DFT results

1. Ni$_{12}$Ag$_{3}$Sn (P4/mmm, tetragonal): DFT (PBEsol) DOS within ~0.4 eV of E$_{F}$ 1.391 states/eV per atom, near-E$_{F}$ spin polarization -39.98 %, largest on-site spin moment 0.541 μ_B
2. Ca$_{2}$MoAgO$_{6}$ (C2/m, monoclinic): r2SCAN meta-GGA density 4.845 g/cm^3, mean nearest-neighbour distance 2.008 Å, lattice constant a 10.06 Å, b-axis length 5.464 Å, c 5.384 Å, conventional-cell β 118.3 degrees
3. Nb$_{2}$BiS$_{6}$ (C2/m, monoclinic), -1% biaxial strain in the (001) plane: r2SCAN meta-GGA DOS within ~0.2 eV of E$_{F}$ 0.149 states/eV per atom, energy relative to the unstrained structure 2.104 meV per atom, average in-plane normal stress (+ tensile, − compressive) -1.379 GPa
4. Zn3Pb5S8 (Pm): PET-OMAD-S (machine-learned potential) ΔH$_{f}$ -0.51 eV atom⁻¹
5. La$_{2}$ZnPtO$_{6}$ (R$\bar{3}$, rhombohedral): r2SCAN meta-GGA hole effective mass (harmonic mean over directions) 1.947 m_0, ΔE (vs. P21/c phase) 13.31 meV per atom
6. Cr6CoAl (P4/mmm): SevenNet-l3i5 (machine-learned potential) lowest zone-centre optic mode frequency (negative when imaginary) 36.83 cm⁻¹
7. Zr2SnS6 (P-3m1), -1.2% biaxial strain in the (0001) plane: rev-vdW-DF2 cell volume per atom 22.2 Å3/atom
8. Ti3Ga4 (Immm), +1% uniaxial strain along [100]: PET-OMAD-S (machine-learned potential) cell volume per atom 15.5 Å3/atom
9. TaCu$_{3}$ (P6$_{3}$/mmc, hexagonal): DFT (PBEsol) (remark: without LO-TO splitting) ω$_{max}$(Γ) 241 cm⁻¹
10. MgGeO$_{3}$ ilmenite, +0.5% uniaxial strain along [0001]: r2SCAN+rVV10 calculated direct band gap 5.005 eV; vs experiment: unstrained MgGeO3 (Pbca): optical gap 5.68 eV (polycrystal, 295 K, diffuse reflectance)
11. Nb2W4Mo3 (P-3m1): AM05 DOS within ~0.2 eV of E$_{F}$ 0.486 states/eV per atom
12. Hf$_{4}$MgN$_{2}$S (P$\bar{6}$m2, hexagonal): r2SCAN meta-GGA ΔH$_{f}$ -1.36 eV atom⁻¹
13. AlCo (Pnma, orthorhombic): r2SCAN meta-GGA cell volume per atom 11.7 Å3/atom
14. FeCl$_{2}$F$_{6}$ (R$\bar{3}$, rhombohedral), at 6 GPa: r2SCAN+D3(BJ) lattice constant a 6.799 Å, c 8.418 Å, density 3.559 g/cm^3, mean nearest-neighbour distance 1.781 Å, shortest Cl–X distance (X in the first shell) 1.882 Å, maximum first-shell bond length around chlorine 1.882 Å
15. ScPdSb2 (P4/nmm): SevenNet-l3i5 (machine-learned potential) cell volume per atom 22.1 Å3/atom
16. Ba2Pt3CuSn4 (P-4m2), +4.5% uniaxial strain along [001]: PET-OMAD-S (machine-learned potential) cell volume per atom 23.7 Å3/atom
17. PbMnZnF$_{6}$ (P312, trigonal): HSE06 hybrid DFT cell volume per atom 15.3 Å3/atom
18. BaRh$_{3}$Sn$_{2}$ (P6/mmm, hexagonal), -1% biaxial strain in the (11-20) plane: r2SCAN+SOC cell volume per atom 20.9 Å3/atom
19. InGaMgO$_{4}$ (R3m, rhombohedral): SCAN+rVV10 ΔH$_{f}$ -2.33 eV atom⁻¹
20. NbCo2Sb (Fm-3m): SCAN DOS within ~0.2 eV of E$_{F}$ 0.465 states/eV per atom, ⟨v$_{F}$⟩ 3.051 10⁵ m/s, near-E$_{F}$ spin polarization 76.06 %, largest on-site spin moment 1.523 μ_B
21. GeHfS2Te2 (P-3m1): rev-vdW-DF2 cell volume per atom 23.9 Å3/atom
22. YInMn2O7 (Imma): DFT (PBEsol) Debye temperature Θ$_{D}$ from the average sound velocity 625.3 K
23. Zn$_{3}$Cu$_{3}$S$_{5}$Se (P1, triclinic): HSE06 hybrid DFT (remark: doubtful: it includes the strain energy of another functional's geometry) ΔH$_{f}$ -0.43 eV atom⁻¹
24. Ga$_{3}$Al$_{3}$N$_{5}$As (Pmm2, orthorhombic): DFT (PBEsol) DOS within ~0.4 eV of E$_{F}$ 0.108 states/eV per atom